Calculated properties

crystal, symmetry, system, theory, remark, result, measured
cubic PbF₂, -, at a pressure of 10 GPa, PET-OMAD-S (machine-learned potential), without LO-TO splitting, ω_max(Γ) 294 cm⁻¹, "PbF2 (Fm-3m) at ambient pressure: highest zone-centre phonon = 257 cm⁻¹ (300 K, Raman scattering)"
AuGa2, Fm-3m, -, r2SCAN, -, electronic DOS in a window of about ±0.2 eV centered on the Fermi energy 0.291 states/eV per atom; average v_F 11.58 10⁵ m/s; unscreened plasma energy averaged over polarisation directions 7.726 eV; orientationally averaged ρλ figure of merit 10.48 10⁻¹⁶ Ω m², -
L12 ScAl₃, -, at a pressure of 10 GPa, r2SCAN, -, lowest zone-center optical phonon frequency (negative if imaginary) 281.3 cm⁻¹; λ_e-ph 0.166; electronic MFP λ_e (T = 300 K) 29.71 nm, -
Mg4Rh3Au, Im-3m, -, r2SCAN, -, electronic DOS in a window of about ±0.4 eV centered on the Fermi energy 0.395 states/eV per atom; mixing enthalpy with respect to Pm3̄m MgRh and Pm3̄m MgAu -36.74 meV atom⁻¹, -
CdPbSe₂, P4̄m2, -, GLLB-SC, -, calculated lowest direct band-gap energy E_dir 2.022 eV, -
BAl₃As₄, R3m, -, PET-OMAD-S (machine-learned potential), -, VRH shear modulus G 40.29 GPa; Hill Young's modulus E_H 102.8 GPa; single-crystal elastic constant C11 130.4 GPa; single-crystal elastic constant C12 49.50 GPa; single-crystal elastic constant C13 41.44 GPa; single-crystal elastic constant C33 165.9 GPa, -
TaNb2CN2, P3m1, -, PET-MAD-S 1.6 (machine-learned potential), -, formation energy per atom -1.08 eV atom⁻¹, -
Zr3TiN4, Cmmm, -, PBE, -, formation energy per atom -1.71 eV atom⁻¹, -
NaTlO₂, R3̄m, at a pressure of 3 GPa, PBE0@PBE, -, calculated lowest direct band-gap energy E_dir 2.665 eV, -
ordered Sc₀.₅Al₀.₅N, R3m, uniaxial [11̄00] strain of -1.6%, PBEsol, -, lattice constant a 3.216 Å; c 16.22 Å; density 3.389 g/cm³; average distance from each atom to its closest neighbor 1.942 Å; shortest Al–neighbor distance in the first coordination shell 1.895 Å; largest Al–ligand distance in the first coordination shell 1.966 Å, -
cubic AlSb, -, -, PBEsol, -, K_0 54 GPa, bulk modulus = 58.17 GPa
half-Heusler TiNiGe, F4̄3m, -, PBEsol, without LO-TO splitting, ω_max(Γ) 289 cm⁻¹, -
γ-MoC, -, at a pressure of 5 GPa, PBE, -, volume 10.2 A^3/atom, -
CuGaS2, R-3m, -, vdW-DF-cx, -, lowest zone-center optical phonon frequency (negative if imaginary) 56.27 cm⁻¹, -
vacancy-ordered double perovskite Cs₂PbCl₆, -, -, PBEsol+D3(BJ), -, calculated lowest direct band-gap energy E_dir 1.153 eV, -
Ti₂AgAl, P3m1, -, PBEsol, -, lowest zone-center optical phonon frequency (negative if imaginary) 83.33 cm⁻¹; phonon-limited in-plane resistivity ρ_ab at room temperature 60.56 uOhm cm; e-ph resistivity at room temperature (I ∥ c) 404.3 uOhm cm; λ_e-ph 0.448; electronic MFP λ_e (T = 300 K) 2.887 nm, -
Ta₂VCN₂, P3m1, -, PBEsol, doubtful, ρ_0λ along c 112.8 10⁻¹⁶ Ω m², -
zinc-blende BeTe, -, at a pressure of 1 GPa, HSEsol, -, calculated lowest direct band-gap energy E_dir 4.459 eV, BeTe (F-43m) at ambient pressure: smallest direct gap = 4.1 eV (298 K)
zinc-blende GaN, F4̄3m, -, PBE, -, calculated lowest direct band-gap energy E_dir 1.572 eV, "band gap = 3.23 eV (zincblende, direct, modulated photoreflectance)"
CaCd₂As₂, P3̄m1, with the lattice vectors of CaCd₂P₂, PW91, -, calculated lowest direct band-gap energy E_dir 0.521 eV, -
VTaC2, P-6m2, -, PBEsol, -, lowest zone-center optical phonon frequency (negative if imaginary) 253.1 cm⁻¹, -
calcite CaCO₃, R3̄c, -, PBEsol, -, density 2.725 g/cm³; average distance from each atom to its closest neighbor 1.506 Å; lattice constant a 5.006 Å; c 16.86 Å; Ca-site bond length averaged over the 6 nearest neighbours 2.350 Å, "density = 2.7 g/cm³ (calcite (Iceland spar), 290 K), a = 4.99, c = 17.04 Å (calcite)"
CaBe₂As₂, P3̄m1, -, PET-OMAD-S (machine-learned potential), -, K_0 72 GPa, -
TiNb₃, P4/mmm, -, PBEsol, -, K_0 161 GPa, -
AlBN₂, R3m, -3% isotropic strain within the (112̄0) plane, PBE, -, volume 8.1 A^3/atom, -
AlWCN, P3m1, -, PBEsol, -, K_0 221 GPa, -
rock-salt YSb, Fm-3m, -, LDA, -, volume 27.8 A^3/atom, volume = 29.28 Å³/atom (diffraction)
AuAg₂Cd, P3̄m1, -, PET-MAD-S 1.6 (machine-learned potential), without LO-TO splitting, ω_max(Γ) 156 cm⁻¹, -
CuAu-ordered In₀.₅Ga₀.₅P, P4̄m2, -, PBEsol, without LO-TO splitting, ω_max(Γ) 337 cm⁻¹, "In0.5Ga0.5P (alloy, F-43m): highest zone-centre phonon = 372 cm⁻¹ (infrared transmission)"
GaInBP₃, P3m1, -, PBEsol, -, θ_D^el 414.6 K, -
LiNCO, R3m, -, PBEsol, without LO-TO splitting, ω_max(Γ) 2288 cm⁻¹, -
In₃N₂As, P3m1, -, PBEsol, -, volume 19.0 A^3/atom, -